We ran r2SCAN meta-GGA on Au<sub>3</sub>Mg<sub>5</sub> in Cmmm and found that its mass per unit volume is 8.087 g cm⁻³ and its average nearest-neighbor distance is 2.797 Å. When Ba2HFI2 in P-4m2 is calculated with r2SCAN meta-GGA, the mass per unit volume is 5.198 g cm⁻³, the average nearest-neighbor distance is 2.997 Å, the length of lattice vector a is 4.710 Å, the lattice constant c is 7.898 Å and the ⟨d⟩ from the I site to its 9 NNs is 3.621 Å. When AuNa<sub>4</sub>HCl<sub>2</sub> in P2/m is calculated with HSE06 hybrid DFT, the mass per unit volume is 3.308 g cm⁻³, the average nearest-neighbor distance is 2.784 Å, the length of lattice vector a is 6.958 Å, the b-axis length is 3.950 Å, the lattice constant c is 6.966 Å and the lattice angle β of the conventional cell is 108.9 deg. When bcc TeF<sub>6</sub> is calculated with HSE06+D3 (remark: doubtful: two programs disagree under rev-vdW-DF2), the mass per unit volume is 3.137 g cm⁻³, the average nearest-neighbor distance is 1.827 Å, the length of lattice vector a is 6.347 Å and the ⟨d⟩ from the Te site to its 6 NNs is 1.827 Å. Experiment gives it a density of 3.16 g/cm³ (cubic, 233 K, X-ray lattice constant) and a = 6.33 Å (cubic, 233 K). When ZnCuIrZr in I-4m2 is calculated with r2SCAN meta-GGA, the mass per unit volume is 11.19 g cm⁻³, the average nearest-neighbor distance is 2.749 Å, the length of lattice vector a is 4.064 Å, the lattice constant c is 7.408 Å and the ⟨d⟩ from the Cu site to its 12 NNs is 2.791 Å. We ran r2SCAN meta-GGA on CaPbCdO2ICl in Cm and found that its mass per unit volume is 5.634 g cm⁻³, its average nearest-neighbor distance is 2.415 Å, its length of lattice vector a is 12.61 Å, its b-axis length is 3.981 Å, its lattice constant c is 7.639 Å and its lattice angle β of the conventional cell is 121.6 deg. We ran DFT (PBEsol) on P2O5 in Fdd2 and found that its mass per unit volume is 2.584 g cm⁻³, its average nearest-neighbor distance is 1.512 Å, its length of lattice vector a is 8.120 Å, its b-axis length is 16.45 Å, its lattice constant c is 5.462 Å and its ⟨d⟩ from the O site to its 2 NNs is 1.767 Å. Experimentally, it has a density of 2900 kg/m³ (three-dimensional framework form) and a = 8.115, b = 16.314, c = 5.265 Å (diffraction, on the paper's own axes). We ran DFT (PBEsol) on CsSbS<sub>2</sub> in R3m and found that its mass per unit volume is 4.677 g cm⁻³, its average nearest-neighbor distance is 2.931 Å, its length of lattice vector a is 4.048 Å, its lattice constant c is 23.93 Å and its ⟨d⟩ from the Sb site to its 6 NNs is 2.778 Å.